DFT results

Compound	Symmetry	System	Functional	Remark	Result	experiment
indium aluminum gallium selenide (In2AlGaSe6)	R3m	under uniaxial strain of -0.75% in the [11-20] direction	rev-vdW-DF2	-	volume 25.8 Å³ per atom	-
Cu2CdSnSe3Te	Ama2	-	HSE	doubtful: it includes the strain energy of another functional's geometry	energy relative to the Cm order 5.460 meV/atom	-
tin	C2/m	-	r2SCAN+rVV10	-	density of states within about 0.2 eV of the Fermi level 0.042 states/eV per atom	-
Mn4CoGe	Cmmm	-	MACE-MPA-0 (machine-learned potential)	-	lowest optical phonon at the zone centre (negative if imaginary) 88.72 cm⁻¹	-
magnesium aluminum silicide (Mg2AlSi2)	Immm	under uniaxial strain of +1.6% in the [010] direction, other dimensions fixed	LDA	-	density of states within about 0.2 eV of the Fermi level 0.337 states/eV per atom; energy relative to the unstrained cell 2.756 meV/atom; uniaxial stress, positive in tension 2.670 GPa	-
MnNi5Cu2 intermetallic	I4/mmm	-	MACE-MPA-0 (machine-learned potential)	-	volume 11.5 Å³ per atom	-
strontium lead niobium oxide (SrPbNb4O12)	P2/m	-	r²SCAN	doubtful	hole mass (harmonic mean over directions) 2.168 m_e	-
cadmium magnesium zinc selenide (CdMg3Zn4Se8)	P3m1	-	GGA-PBEsol	-	formation energy -0.84 eV per atom	-
Re2O2BrCl3	C2	-	rev-vdW-DF2	-	volume 19.6 Å³ per atom	-
NbTe2	P-6m2	-	HSE06+D3(BJ)	-	theoretical band gap 0.00 eV	NbTe2 (C2/m): band gap = 0 eV (a metal, no gap)
Mg2Zn2SSe3	R3m	-	r²SCAN	-	volume 23.5 Å³ per atom	-
titanium molybdenum germanide (Ti2MoGe6)	C222	in the V2MoGe6 lattice	r²SCAN	-	elastic Debye temperature 547.4 K	-
calcium iron oxide (Ca3Fe2O6)	R-3c	-	MACE-MPA-0 (machine-learned potential)	-	volume 12.3 Å³ per atom	-
TaMo3S7Te	P3m1	-	mBEEF	-	density of states within about 0.4 eV of the Fermi level 0.237 states/eV per atom	-
LiSnNO	Pmmn	-	LDA	doubtful	hole mass (harmonic mean over directions) 0.808 m_e	-
indium gold aluminum germanide (In3AuAl3Ge2)	P-62m	+2.4% (10-10) biaxial strain	HSE	-	volume 20.7 Å³ per atom	-